Computed values

[PET-OMat-S (machine-learned potential)] Al2BaMg2 (No. 8) (remark: without LO-TO splitting): highest zone-center phonon frequency = 320 cm-1
[MACE-MPA-0 (machine-learned potential)] H2NbO6Ta (No. 146) (remark: without LO-TO splitting): highest zone-center phonon frequency = 1251 cm-1
[PBEsol] Hf2NaO6Sc (No. 25), at 1.5 gigapascals: lattice constant a = 3.964 Å, lattice constant b = 8.129 Å, lattice constant c = 4.111 Å, density = 6.529 g/cm³, mean distance to the nearest neighbour = 2.065 Å, longest distance from Hf to its first shell of neighbours = 2.149 Å
[PBE] AgCu2Ge (No. 6), -4.5% strain along the [010] axis, no transverse cell relaxation: density of states within about 0.2 eV of the Fermi level = 0.276 states/eV per atom, uniaxial stress, positive in tension = -8.011 GPa
[PET-MAD-S 1.6 (machine-learned potential)] LaSi4Zr3 (No. 6): shear modulus (Hill average) = 69.72 GPa, Young's modulus (Hill average) = 172.0 GPa, Poisson's ratio (Hill average) = 0.234, longitudinal speed of sound in a polycrystal = 5.992 km/s, transverse speed of sound in a polycrystal = 3.532 km/s, elastic Debye temperature = 433.0 K
[EAM (force field)] L10 NiFe (P4/mmm) (remark: without LO-TO splitting): highest zone-center phonon frequency = 512 cm-1
[PBE] thallium(I) chloride (TlCl) (No. 216): mean electronic relative permittivity = 2.873, long-wavelength refractive index (mean over directions) = 1.695, birefringence (extraordinary less ordinary index) = 0.000; vs experiment: TlCl (CsCl type, Pm-3m): electronic permittivity 5.1 (infrared reflectivity oscillator fit); TlCl (Pm-3m): refractive index 2.247 (at 589 nm, 298 K)
[PBEsol] CN2NbZr2 (No. 6): formation energy = -1.07 eV/atom
[PET-MAD-S 1.6 (machine-learned potential)] Sr2TiNbO6 (P4/mmm), +1.6% biaxial strain in the (100) plane: energy relative to the unstrained cell = 6.761 meV/atom, mean in-plane stress, positive in tension = 5.197 GPa
[LDA] Co2PdSi6 (No. 164): density = 5.488 g/cm³, mean distance to the nearest neighbour = 2.272 Å, lattice constant a = 3.754 Å, lattice constant c = 9.736 Å, mean distance from the Pd site to its 8 nearest neighbours = 2.469 Å
[HSE06] AlAs4Ga2In (No. 8): calculated band gap = 1.54 eV
[PBEsol] BaLi2 (No. 191): density of states within about 0.2 eV of the Fermi level = 0.748 states/eV per atom, mean Fermi velocity = 4.309 10⁵ m/s
[PBEsol] CNb2O2, ultrathin sheet, in-plane ε_xx = ε_yy = -1%: density of states within about 0.2 eV of the Fermi level = 0.202 states/eV per atom, energy relative to the unstrained cell = 4.516 meV/atom, mean in-plane stress, positive in tension = -4.084 N/m
[PBE] InGa2AlO6 (R3), -1.5% biaxial strain in the (0001) plane: energy relative to the unstrained cell = 6.681 meV/atom, mean in-plane stress, positive in tension = -6.654 GPa
[PET-OMat-S (machine-learned potential)] Mg3O4Zn (No. 123), -3.6% [001] uniaxial strain: energy relative to the unstrained cell = 8.941 meV/atom, uniaxial stress, positive in tension = -8.637 GPa
[PBE] mercury indium selenide (HgIn2Se4) (No. 82), (001)-plane biaxial strain: +1.5%: volume = 31.0 Å³/atom; vs experiment: unstrained HgIn2Se4 (I-4): volume 28.00 Å³/atom (diffraction)